Simulation summary

## Li2AuSi (space group F-43m)
BEEF-vdW results
mean atomic volume: 14.2 Å³ per atom

## TiSi2-type titanium digermanide
HSEsol results
mean atomic volume: 15.2 Å³ per atom
experiment: volume 15.97 Å³/atom (diffraction)

## YSc2InP (space group P4/mmm)
SevenNet-l3i5 (machine-learned potential) results
mean atomic volume: 25.2 Å³ per atom

## L12 AgCu3
LAK results
mean atomic volume: 14.0 Å³ per atom

## AgCdAlSe3 (space group Cm)
PET-OMat-S (machine-learned potential) results
mean atomic volume: 26.9 Å³ per atom

## NbNi5 (space group F-43m), at 4 GPa
r2SCAN+rVV10 results
mean atomic volume: 11.4 Å³ per atom

## silver gallium selenide (space group P-4m2), +2.4% uniaxial strain along [110]
MS0 results
mean atomic volume: 24.9 Å³ per atom
experiment: unstrained AgGaSe2 (I-42d): volume 24.26 Å³/atom (diffraction)

## SrHfNiAs2 (space group I-4m2)
PET-OMat-S (machine-learned potential) results
mean atomic volume: 21.9 Å³ per atom